Simulation summary

Crystal, Space group, System, Theory, Result, lab value
Ge1 Zr3(101) slab, "P42/n, no. 86", slab: large, RPBE, E_ads(H) from RPBE -1.18 eV, -
Mo1 Pd12, "Im-3, no. 204", -, r2SCAN, net magnetization 0.00 μ_B/atom, -
Ca2CdP2, Cmc21, (130) surface, r2SCAN+rVV10, specific surface energy 0.91 J/m^2, -
La2 Mn1 Sb4, "P-4m2, no. 115", -, r2SCAN+rVV10, maximum local moment m_max 4.07 Bohr magnetons; volume magnetization μ0M 0.26 T; magnitude of the spin polarization at the Fermi level 35 %; energy advantage of parallel spin alignment over the best alternative arrangement 5 meV per magnetic atom, -
SrGe2P2, P42mc, -, r2SCAN+rVV10, theoretical Eg 0.68 eV, -
zinc-blende InSb, "F-43m, no. 216", -, HSE06, theoretical Eg 0.37 eV, "band gap 0.23 eV (zinc blende, literature experimental data extrapolated to 0 K)"
YMgCu10, Pmmm, (120) surface, r2SCAN, specific surface energy 1.49 J/m^2, -
Ge2 In1 Y2(310) slab, "P4/mbm, no. 127", -, r2SCAN, specific surface energy 0.88 J/m^2, -
Mo1 P8 S16 Se7 Zn8, "Cm, no. 8", -, r2SCAN+D4, volume per atom 21.2 Å³/atom, -
Al1 Ga7 Nb8 O32(20-1) slab, "Cm, no. 8", -, r2SCAN, specific surface energy 0.76 J/m^2, -
As1 Sc4 Se4(001) slab, "I4/m, no. 87", -, RPBE, E_ads(N) from RPBE 0.58 eV, -
Ga1 O4 Sc1 Zn1, "P21/m, no. 11", -, r2SCAN, formation energy per atom -2.59 eV per atom, -
N6 Sc1 Y5, "C2/m, no. 12", -, DD-r2SCANH with spin-orbit coupling, Eg^dir − Eg (DD-r2SCANH) 0.45 eV, -
Au9 N1 O11 Si2, "P1, no. 1", -, r2SCAN, theoretical density 9.01 g/cm^3; energy relative to competing phases 230 meV atom⁻¹; cohesion energy 3.95 eV per atom; total density of states (TDOS) at EF 0.15 per eV per atom, -
Ag5 Au4 Zn2(10-2) slab, "P2/m, no. 10", -, r2SCAN, specific surface energy 0.91 J/m^2, -
Sr4Cu2O7, Cmmm, -, HSE06, theoretical minimum direct band gap 2.06 eV; theoretical SOC-corrected band gap 1.90 eV, -
Ca1 Li1 P1, "Pnma, no. 62", -, r2SCAN, abs(Ec↑ − Ec↓) 0.00 eV; energy separation to the next conduction band at the CBM 0.54 eV; minimum energy spacing between the highest and second-highest valence bands near the band edge 0.02 eV; lowest hole effective mass in any crystal direction 0.28 m_0; mh* along the heaviest direction 0.87 m_0; splitting between the spin-up and spin-down valence band maxima 0.00 eV, -
Fe2 Ge2 Th1, "I4/mmm, no. 139", -, r2SCAN, minimum swap energy ΔE_swap over pairs of unlike atoms 2.08 eV, -
InGa2AlO6, Cm, -, "r2SCAN, without spin-orbit coupling, over all directions", electron effective mass 0.29 m_0, -
B20 RhSi, "P213, no. 198", -, r2SCAN, theoretical density 8.48 g/cm^3; energy relative to competing phases 39 meV atom⁻¹; cohesion energy 5.86 eV per atom; total density of states (TDOS) at EF 0.12 per eV per atom, "density 8.5 g/cm³ (B20, X-ray density)"
VFe4, Fmmm, (115) surface, r2SCAN, work function φ 4.83 eV, -
HfZrW4, F-43m, -, r2SCAN, net magnetization 0.00 μ_B/atom, -
Al1 Ba3 Sb3, "Cmce, no. 64", -, r2SCAN, net magnetization 0.00 μ_B/atom, -
Ag6 F12 Sc1, "R-3, no. 148", -, r2SCAN+rVV10, K0 73 GPa, -